DFT results

Compound	Space group	System	Method	Remark	Result	experiment
HfO2	P42/nmc	+1.6% uniaxial strain along [110], other dimensions held	r2SCAN	-	σ (uniaxial, tension positive) 8.073 GPa	-
TaTiVMo5	I4mm	-	r2SCAN+SOC	-	cell volume per atom 15.5 A^3/atom	-
tetragonal CeCu₂Si₂	I4/mmm	-	PBEsol	-	lattice parameter along the a axis 4.040 angstrom; unit-cell parameter c 9.731 angstrom; ρ$_{calc}$ 6.763 g/cm^3; mean nearest-neighbour distance 2.511 angstrom	a = 4.105, c = 9.933 Å (ThCr2Si2 type)
Hg6S5Se	P31m	-	PET-OMat-S (machine-learned potential)	-	cell volume per atom 27.6 A^3/atom	-
K$_{4}$CdAs$_{2}$	R$\bar{3}$m	-	PET-OMAD-S+D3(BJ) (machine-learned potential)	-	bulk elastic modulus 18 GPa	-
VNiSi	Pnma	-	r2SCAN	-	lattice parameter along the a axis 5.975 angstrom; lattice constant b 3.492 angstrom; unit-cell parameter c 6.886 angstrom; ρ$_{calc}$ 6.368 g/cm^3; mean nearest-neighbour distance 2.330 angstrom; shortest Si–neighbor distance in the first coordination shell 2.243 angstrom	a = 5.956 Å (powder, Guinier X-ray diffraction, on the paper's own axes)
Gd6TaO12	R-3	-	MACE-MPA-0 (machine-learned potential)	without LO-TO splitting	top zone-centre optical mode 702 cm^-1	-
NaYCo$_{4}$O$_{8}$	F$\bar{4}$3m	ε$_{biax}$ = -3% in the (001) plane, all other strains zero	r2SCAN	-	mean nearest-neighbour distance 1.918 angstrom; shortest Y–neighbor distance in the first coordination shell 2.061 angstrom; maximum first-shell bond length around yttrium 2.061 angstrom	-
Cr$_{8}$Co	I4/mmm	(001)-plane biaxial strain: +4.5%	MEAM (force field)	-	cell volume per atom 12.4 A^3/atom	-
BaPbHf2O6	Pmm2	+2.25% shear strain between [001] and [010]	PBEsol	without LO-TO splitting	top zone-centre optical mode 742 cm^-1	-
ordered Zn$_{0.2}$Cd$_{0.8}$Se$_{0.4}$Te$_{0.6}$	Cm	-	r2SCAN	-	mean Cd-site bond distance (CN = 4) 2.774 angstrom	-
Cd$_{3}$Zn$_{4}$SSe$_{6}$	Cm	+0.75% [010] uniaxial strain	HSE06	-	calculated energy gap 1.93 eV	-
Na2LiFeH6	P-3m1	-	PBEsol+SOC	-	average DOS within approximately ±0.2 eV of the Fermi level 0.590 states/eV per atom; largest single-site spin moment (m$_{max}$) 1.082 μB; maximum on-site orbital magnetic moment (absolute value) 0.258 μB	-
HfTa$_{2}$Co$_{3}$Zn$_{6}$	Cmm2	-	r2SCAN	-	ρ$_{calc}$ 10.93 g/cm^3; mean nearest-neighbour distance 2.538 angstrom; lattice parameter along the a axis 4.127 angstrom; lattice constant b 12.41 angstrom; unit-cell parameter c 6.582 angstrom; mean Co-site bond distance (CN = 13) 2.700 angstrom	-
Rb$_{3}$SbF$_{6}$	R3	ε$_{biax}$ = +2% in the (0001) plane, all other strains zero	r2SCAN	doubtful	hole effective mass m$_{h}$* harmonically averaged over directions 6.753 m_e	-
SrLiP	P6$_{3}$/mmc	-	optPBE-vdW	-	cell volume per atom 22.4 A^3/atom	-
C22H12S2	P21	at 2 GPa	SCC-DFTB+LJ (tight binding)	-	hole effective mass m$_{h}$* harmonically averaged over directions 4.309 m_e	-
NiMn$_{2}$TiO$_{6}$	R3	-	PET-OMat-S (machine-learned potential)	-	arithmetic mean of the Voigt and Reuss shear moduli 76.24 GPa; Hill-averaged Young's modulus 197.9 GPa; C$_{11}$ 287.7 GPa; C$_{12}$ 125.8 GPa; C$_{13}$ 102.8 GPa; C$_{33}$ 239.5 GPa	-
TiW2Mo3Co7	R3m	-	PET-OMat-S (machine-learned potential)	-	C$_{44}$ 85.28 GPa; Hill-averaged Poisson ratio 0.294; speed of sound (longitudinal, polycrystalline) 5.657 km/s; speed of sound (shear waves, polycrystal) 3.054 km/s; Debye temperature Θ$_{D}$ from the average sound velocity 434.9 K	-
lead pyrotantalate (Pb$_{2}$Ta$_{2}$O$_{7}$)	Fd$\bar{3}$m	at the lattice parameters of Ca$_{2}$Ta$_{2}$O$_{7}$	MACE-MPA-0 (machine-learned potential)	-	speed of sound (longitudinal, polycrystalline) 5.791 km/s; speed of sound (shear waves, polycrystal) 2.835 km/s; Debye temperature Θ$_{D}$ from the average sound velocity 399.4 K	-
CrCo$_{3}$	I4/mmm	(001)-plane biaxial strain: +0.5%	PBEsol	doubtful	cell volume per atom 10.3 A^3/atom	-
Chevrel-phase NpMo$_{6}$Se$_{8}$	R$\bar{3}$	(0001)-plane biaxial strain: +1%	PBEsol	-	total magnetic moment per atom 0.22 μ_B/atom	-
Pt3ZrO	Pm-3m	-	vdW-DF2	-	arithmetic mean of the Voigt and Reuss shear moduli 26.85 GPa; Hill-averaged Young's modulus 75.83 GPa; C$_{11}$ 250.9 GPa; C$_{12}$ 89.90 GPa; C$_{44}$ 10.05 GPa; Hill-averaged Poisson ratio 0.412	-
Ta$_{4}$ZnSnC$_{2}$	P$\bar{6}$m2	at the lattice parameters of Ta$_{4}$ZnGaC$_{2}$	r2SCAN	-	mean nearest-neighbour distance 2.327 angstrom; mean Sn-site bond distance (CN = 12) 3.014 angstrom	-